| crystal | space group | system | method | remark | volume per atom [A^3/atom] | experimental value |
|---|---|---|---|---|---|---|
| Ga$_{6}$Fe$_{5}$Mn | Immm, no. 71 | - | r²SCAN | not the ground state; doubtful | 13 | - |
| C$_{10}$H$_{8}$N$_{6}$ | P2$_{1}$, no. 4 | - | HSE06+D3 | - | 11 | volume 10.59 Å³/atom (172 K, diffraction) |
| Al$_{4}$CuCo$_{2}$Ir | R$\bar{3}$m, no. 166 | - | PET-OMat-S (machine-learned potential) | - | 13 | - |
| güggenite (Cu$_{2}$MgO$_{3}$) | - | -0.5% strain applied along the [100] axis | PET-OMAD-S (machine-learned potential) | - | 10 | unstrained Cu2MgO3 (Pmmn): volume 9.94 Å³/atom (diffraction) |
| Ge6SSe2Te3 | C2/m | at 1 GPa | GGA-PBEsol | - | 23 | - |
| Cr$_{3}$V$_{3}$Ge$_{2}$ | R32, no. 155 | under biaxial strain of -0.8% in the (0001) plane | GGA-PBEsol | - | 12 | - |
| Al$_{8}$Ag$_{2}$Ni$_{3}$Rh$_{3}$ | P4/mmm, no. 123 | - | HSEsol | - | 13 | - |
| Ti3Fe4Ga | P4/mmm | - | TM | - | 12 | - |
| Sc4AsTeSe3 | P-1 | P-1 order with 44% unlike pairs | PET-OMAD-S (machine-learned potential) | - | 23 | - |
| GaBa$_{4}$ | I4/m, no. 87 | - | TM | - | 48 | - |
| AlNiRu$_{2}$ | Fm$\bar{3}$m, no. 225 | - | r²SCAN | - | 13 | - |
| LaLuV2O8 | I-4m2 | -2.4% biaxial strain in the (100) plane | MACE-MPA-0 (machine-learned potential) | - | 14 | - |